{"compound": "HfZrTa2Nb2N6", "space_group": "#8", "method": "DFT-PBE", "volume [Å³ per atom]": 11}
{"compound": "Co2SbAsS2", "space_group": "#4", "method": "DFT-PBE", "remark": "doubtful: it includes the strain energy of another functional's geometry", "formation energy [eV per atom]": -0.4}
{"compound": "WMoS3Te", "space_group": "#187", "system": "Sb-for-S substitution (site 1 of 3), on 1 of 18 sublattice sites", "method": "PBE+D3(BJ)", "remark": "doubtful", "net spin moment of the cell [μB]": 0.464, "largest spin moment on one atom [μB]": 0.062}
{"compound": "YRh2Ge2 (100)", "space_group": "#139", "system": "d_slab = 8.2 Å", "method": "rev-vdW-DF2", "work function [eV]": 4.3}
{"compound": "ferroelectric lithium niobate", "measured": "C44 60 GPa (trigonal, 298 K), Poisson's ratio 0.261 (trigonal, single crystal, 298 K, Hill average of single-crystal constants, adiabatic, ultrasonic pulse), longitudinal speed of sound 7.4 km/s, transverse speed of sound 3600 m/s (single crystal, quasi-shear wave, about 5 deg from Z axis in Y-Z plane), Debye temperature 503 K (diffraction, niobium-rich crystal, X-ray Debye-Waller factor)", "method": "DFT-PBE", "elastic constant C44 [GPa]": 31.80, "Poisson's ratio (Hill average)": 0.321, "longitudinal speed of sound in a polycrystal [km/s]": 5.901, "transverse speed of sound in a polycrystal [km/s]": 3.029, "elastic Debye temperature [K]": 455.1}
{"compound": "rock-salt ZrC", "space_group": "Fm-3m", "measured": "volume 12.98 Å³/atom (298 K, diffraction)", "method": "DFT-PBE", "volume [Å³ per atom]": 13}
{"compound": "Y2InGaAl2N6", "space_group": "#1", "system": "Ti-for-Y substitution (site 1 of 2), with 25% titanium", "method": "DFT-PBE", "calculated widest gap near the Fermi level [eV]": 2.006, "calculated gap between filled and empty levels [eV]": 0.000}
{"compound": "HfMoZrTi2N5", "space_group": "#8", "method": "PET-OMAD-S (machine-learned potential)", "bulk modulus [GPa]": 260}
{"compound": "Hg2In", "space_group": "#139", "method": "PET-OMat-S (machine-learned potential)", "volume [Å³ per atom]": 27}
{"compound": "zinc-blende ZnTe", "system": "Al-for-Zn substitution, on 1 of 16 sublattice sites", "method": "DFT-PBE", "lattice constant a [Å]": 6.211, "mean distance from the doped site to its 4 nearest neighbours [Å]": 2.689, "change in volume per atom [%]": 1.444}
{"compound": "Sn8Sb4BrCl3", "space_group": "#166", "method": "SCAN", "calculated band gap [eV]": 0.0}
{"compound": "ScInN2", "system": "(100) slab, ≈10-Å-thick layer, film plane {110} in the underlying cubic frame", "method": "vdW-DF-cx", "work function [eV]": 4.1}
{"compound": "nickel monoaluminide", "system": "(110) slab, t ≈ 8 Å, outermost Al atoms replaced with Ga", "method": "revPBE", "work function [eV]": 4.6}
{"compound": "Hf2Ti3N5", "space_group": "#139", "system": "neutral N monovacancy (next to 5 Hf and 1 Ti), 50-atom supercell", "method": "DFT-r2SCAN", "density of states within about 0.4 eV of the Fermi level [states/eV per atom]": 0.392}
{"compound": "Sc4In2Al3GaN10", "space_group": "#8", "method": "SevenNet-l3i5 (machine-learned potential)", "bulk modulus [GPa]": 203}
{"compound": "PbCdTe2 (11-20)", "space_group": "#166", "system": "d_slab = 8.8 Å", "method": "WC", "calculated smallest direct gap [eV]": 0.988}